Calculated properties

PET-OMAD-S (machine-learned potential) run on Ni3Sn2Bi2 (C2/m), +4.5% isotropic strain within the (001) plane (remark: doubtful: the cell's symmetry or starting geometry may have kept it from a lower structure) finished: atomic volume = 19.8 Å^3/atom
DFT (LDA) run on AgZn (P4/mmm) finished: atomic volume = 14.6 Å^3/atom; vs observed: AgZn (Pm-3m): volume 15.72 Å³/atom (diffraction)
DFT-PBEsol run on GeSiSb2O (Cc) finished: atomic volume = 23.7 Å^3/atom
SevenNet-0 (machine-learned potential) run on Hf2Ni2Sn (P4/mbm), +1% strain applied along the [001] axis finished: atomic volume = 17.0 Å^3/atom
PBE+D3(BJ) run on NiSbTe4 (P2/m), -0.8% isotropic strain within the (010) plane finished: atomic volume = 25.6 Å^3/atom
SevenNet-l3i5 (machine-learned potential) run on CaMg2N2 (calcium magnesium nitride) (P-3m1) finished: atomic volume = 13.4 Å^3/atom
MACE-MPA-0+D3(BJ) (machine-learned potential) run on WMoS4 (P-6m2) finished: atomic volume = 17.9 Å^3/atom
optB88-vdW run on marcasite-type osmium diantimonide, +2% strain applied along the [100] axis finished: atomic volume = 23.0 Å^3/atom; vs observed: unstrained OsSb2 (Pnnm): volume 20.95 Å³/atom (diffraction)
PBE+D3(BJ) run on wurtzite aluminium arsenide (P63mc) finished: atomic volume = 22.8 Å^3/atom; vs observed: AlAs (F-43m): volume 22.67 Å³/atom (diffraction)
r2SCAN+D3(BJ) run on InGa2PAs2 (P3m1) finished: atomic volume = 23.4 Å^3/atom
PBE+U run on Sr2CrVO6 (Fm-3m) finished: atomic volume = 11.9 Å^3/atom
EAM (force field) run on Fe3Pt2Co3 (P-4m2), +1% isotropic strain within the (001) plane finished: atomic volume = 11.8 Å^3/atom